| Crystal | Space group | Case | Method | Mean atomic volume [Å3/atom] | measured |
|---|---|---|---|---|---|
| GaBSb2 | Cm | - | DFT (PBE) | 20.5 | - |
| zinc-blende beryllium monosulfide | - | - | PET-OMat-S+D3(BJ) (machine-learned potential) | 14.0 | - |
| dhcp palladium | - | - | DFT (PBEsol) | 14.6 | Pd (Fm-3m): volume 14.71 Å³/atom (diffraction) |
| ordered MoS1.5Se0.25Te0.25 | Pm | at a pressure of 4 GPa | GFN1-xTB (tight binding) | 17.3 | - |
| CuAu-ordered Ga0.5In0.5P | P-4m2 | at a pressure of 1.5 GPa | DFT (PBE) | 23.0 | - |
| Ti2ZrSr3O9 | Cmmm | - | DFT-LDA | 12.3 | - |
| ordered Ge0.25Si0.75 | Fmm2 | uniaxial strain ε = -1.5% along [001] | Tersoff (force field) | 21.8 | - |
| ordered GaP0.5As0.5 | P-4m2 | -0.5% isotropic strain within the (100) plane | PW91 | 22.5 | - |
| Pt7Si4 | Imm2 | -0.5% isotropic strain within the (100) plane | PET-OMat-S (machine-learned potential) | 15.0 | - |
| Zr2NTe | Pmm2 | +3% isotropic strain within the (100) plane | PET-OMAD-S (machine-learned potential) | 18.5 | - |
| Zr2MgO5 | Cmcm | +0.75% isotropic strain within the (001) plane | rigid-ion Morse (force field) | 14.0 | - |
| Ta2EuO6 | P4/mmm | -1.6% isotropic strain within the (001) plane | DFT (PBE) | 13.7 | unstrained Ta2EuO6 (Pmmm): volume 13.02 Å³/atom (diffraction) |
| Ca3P4 | Fdd2 | - | DFT (PBE) | 22.7 | - |
| cubic strontium molybdenum trioxide | Pm-3m | - | CHGNet 0.3.0 (machine-learned potential) | 13.6 | - |
| Ga2Ag | P4/mmm | - | DFT (PBEsol) | 17.6 | - |
| Fe9Co7 | Pm-3m | -1.6% uniaxial strain along [110] | MEAM (force field) | 11.6 | - |
| Hf2SiRuN4 | Pmmm | - | DFT (PBE) | 10.7 | - |
| ordered Sn0.5Si0.5C | P3m1 | - | DFT (PBEsol) | 13.1 | - |
| NiCo2RuSi8 | R3m | +0.75% isotropic strain within the (0001) plane | PET-OMat-S (machine-learned potential) | 13.6 | - |
| InAuPd2 | Fm-3m | at a pressure of 2.5 GPa | DFT (PBEsol) | 16.1 | - |
| HfWO5 | C2 | - | PET-OMat-S+D3(BJ) (machine-learned potential) | 12.4 | - |
| Fe3Co2Cu7 | P-4m2 | - | DFT (PBEsol) | 11.2 | - |
| FeCoPtNi | Pmmm | -0.75% biaxial strain in the (001) plane | EAM (force field) | 11.7 | - |
| AlSiGeTaO8 | I-4m2 | +1% isotropic strain within the (001) plane | DFT-LDA | 10.0 | - |
| magnesium monoxide (MgO) | Fm-3m | - | rSCAN | 9.2 | volume 9.33 Å³/atom (298 K, diffraction) |
| YSr2SbO6 | Fm-3m | - | r2SCAN meta-GGA | 14.4 | - |
| NbW6 | Fmmm | - | PET-OMat-S (machine-learned potential) | 16.4 | - |
| monoclinic zirconium(IV) oxide | - | -1.6% isotropic strain within the (100) plane | PET-MAD-S 1.6 (machine-learned potential) | 11.6 | unstrained ZrO2 (P21/c): volume 11.73 Å³/atom (298 K, diffraction) |
| ordered Sn0.5Ge0.5 | Imm2 | +1.2% isotropic strain within the (100) plane | GFN1-xTB (tight binding) | 28.6 | - |
| RuNi | P4/mmm | - | PW91 | 12.4 | - |
| Mg5ZnO6 | C2/m | - | CHGNet 0.3.0 (machine-learned potential) | 9.7 | - |
| FeNi5 | P-3m1 | +2.4% uniaxial strain along [0001] | DFT (PBE) | 11.2 | - |